PET-OMat-S (machine-learned potential) gives Na2ThAs2 (space group P-3m1) a volume of 26.8 Å³/atom.
PET-OMat-S (machine-learned potential) gives TiNiAg (space group I4mm) (remark: without LO-TO splitting) a highest zone-center phonon of 256 cm-1.
N12 predicts that ZnIn2SnN4 (space group I-4) (+6.75% shear strain between [100] and [001]) has a lowest optical phonon at the zone centre (negative if imaginary) of 127.9 cm⁻¹.
PBEsol gives Sr2Au3Si (space group Pmm2) a longitudinal speed of sound in a polycrystal of 3.286 km/s, a transverse speed of sound in a polycrystal of 1.733 km/s and an elastic Debye temperature of 200.4 K.
SevenNet-0 (machine-learned potential) predicts that RbClF (space group I4/mmm) has a shear modulus (Hill average) of 6.28 GPa, a Young's modulus (Hill average) of 16.89 GPa, an elastic constant C11 of 31.42 GPa, an elastic constant C12 of 11.01 GPa, an elastic constant C13 of 10.21 GPa and an elastic constant C33 of 38.08 GPa.
PBEsol predicts that magnesium boron nitride (Mg3BN3) (space group P4/mmm) (shear strain of +1.2% between the [110] and [001] directions) has a lowest optical phonon at the zone centre (negative if imaginary) of 145.0 cm⁻¹, a mean lattice thermal conductivity at 300 K of 15.40 W/(m K), a lattice thermal conductivity across the c axis at 300 K of 17.61 W/(m K), a lattice thermal conductivity along the c axis at 300 K of 10.98 W/(m K) and a mean lattice thermal conductivity at 300 K with a single isotope of each element of 15.84 W/(m K).
GW (G0W0@r²SCAN) gives 3R-gallium selenide a computed smallest direct gap of 2.289 eV. Measurements on it find a band gap of 2.0 eV.
r2SCAN gives Ti3TaN (space group Pm-3m) a volume of 14.4 Å³/atom.
vdW-DF3-opt2 gives La4Ag3Zn (space group P4/mmm) (at 8 gigapascals) a volume of 23.8 Å³/atom.
LDA predicts that Ba2ZnO2BrCl (space group Cm) has a volume of 21.9 Å³/atom.
MS1 gives beta-calcium nitride a computed band gap of 1.03 eV. Measurements on Ca3N2 (α, anti-bixbyite, Ia-3) find a band gap of 1.55 eV.
HSE06 predicts that Pt4Ge4TeS3 (space group R3) (remark: doubtful: it includes the strain energy of another functional's geometry) has an energy of mixing from PtGeTe and PtGeS in the P213 structure of 53.66 meV/atom.
LDA predicts that anti-K2NiF4-type Ca4Bi2O has a volume of 24.8 Å³/atom.
r2SCAN predicts that Ca2CuO3 (space group Immm) (+1% biaxial strain in the (100) plane) has a longest distance from Ca to its first shell of neighbours of 2.506 Å and a strain normal to the (100) plane of -0.440 %.
LDA gives FePdPt2 (space group P4/mmm) (remark: doubtful: it includes the strain energy of another functional's geometry) a formation energy of -0.08 eV/atom.
r²SCANh gives GeSi3 (space group R-3m) a computed smallest direct gap of 1.945 eV.
PET-OMat-S (machine-learned potential) gives NbCoSi2 (space group P4/nmm) a bulk modulus of 169 GPa.
WC gives tin arsenide (SnAs) (space group P6_3/mmc) a density of states within about 0.2 eV of the Fermi level of 0.279 states/eV per atom.
PBEsol gives Hg4Zn3Se2Te5 (space group R3m) (+2.4% biaxial strain in (11-20), no Poisson relaxation) a lowest optical phonon at the zone centre (negative if imaginary) of 16.04 cm⁻¹.
HSE06 predicts that BaMgSb (space group I4/mmm) has a computed band gap of 0.00 eV.
r²SCAN+D4 gives LiCa2AgBr6 (space group R3) a computed smallest direct gap of 3.951 eV.
HSE06 gives Mg3MoP4 (space group Pmn21) a computed smallest direct gap of 1.440 eV.
PBEsol gives Ga5AlAs4Sb2 (space group Pmm2) a lowest optical phonon at the zone centre (negative if imaginary) of 46.62 cm⁻¹.
HSE12s gives tetracalcium trialuminate (Ca4Al6O13) (space group I-43m) a volume of 14.6 Å³/atom. Experimentally, it has a volume of 15.12 Å³/atom (diffraction).